DFT results

Crystal & Symmetry & System & expt. & Method & Remark & Result \\
\hline
BiZnO3 & P-1 & - & - & DSH+SOC & doubtful & theoretical largest gap near EF 2.587 eV \\
Mn2CoS5O & Cm & - & - & rVV10 & - & magnetization M 0.59 μB per atom \\
In2Pt5Rh & Pbam & neutral Pt vacancy (site 3 of 3), 32-atom supercell, referenced to the pure elements & - & DFT-r2SCAN & - & formation enthalpy 1.24 eV \\
FeZr3N & Cmcm & - & - & r2SCAN+rVV10 & - & average volume per atom 15.9 Å3/atom \\
BiLaO2Te & I4mm & - & - & DFT-HSE06 & - & electron band mass 0.21 m0 \\
SnIrCa(10-10) surface & P-62m & d_slab = 18.6 Å & - & DFT-PBEsol & - & surface energy per unit area 1.20 J/m2 \\
Zn2HgSSe2 & P1 & - & - & DFT-HSE06 & - & a-axis lattice constant 13.51 Å; b 4.051 Å; lattice constant c 5.783 Å; D_calc 6.040 g/cm³; mean nearest-neighbour distance 2.431 Å; average distance from Zn to its 4 nearest neighbors 2.434 Å \\
digallium pentatelluride & I4/m & Rh at the Ga position, on 1 of 8 sublattice sites & Ga2Te5 (I4/m): smallest direct gap = 1.36 eV (film, optical absorption corrected for scattering) & DSH & - & theoretical largest gap near EF 1.137 eV; theoretical occupied-unoccupied gap 1.137 eV \\
TiScO(110) surface & P4/nmm & d_slab = 6.6 Å & - & PBEsol+DMFT & - & long-time d-shell moment in the paramagnet (maximum over sites) 0.386 Bohr magnetons; maximum equal-time d-shell moment 1.672 Bohr magnetons; quasiparticle mass enhancement 1.272 \\
Ir2Co2NiAl5 & - & (110) film, about 8 Å thick ({101} on the underlying tetragonal axes) & - & DFT (LDA) & - & N(E) within ~0.2 eV of EF 0.605 states/eV per atom \\
MnNiF6 & R-3 & (11-20) surface, 9.9 Å film & - & DFT-PBEsol & - & VBM depth below vacuum 7.98 eV \\
PtLa2Se(11-20) surface & P6_3/mmc & d_slab = 6.2 Å & - & DFT-PBEsol & - & VBM depth below vacuum 2.90 eV \\
IrB & - & (100) film, about 8 Å thick, with Pt for the outermost Ir & - & DFT-PBEsol & - & mean nearest-neighbour distance 2.048 Å; vertical height h between the lowest and highest atoms 7.213 Å; nearest-neighbor distance between a substituted site and the rest of the film 2.088 Å \\
TiNbGe & P-62m & (10-10) surface, 11.9 Å film & - & DFT-r2SCAN & - & theoretical band gap 0.00 eV \\
Y2ScTi3Pt3 & Amm2 & - & - & DFT-PBEsol & - & N(E) within ~0.4 eV of EF 1.044 states/eV per atom; excess enthalpy over a mechanical mixture of P-62m ScTiPt and P-62m YTiPt 2.586 meV per atom \\
VNiO4(110) surface & C2/c & d_slab = 4.5 Å & - & DFT-r2SCAN & - & magnetization M 0.17 μB per atom \\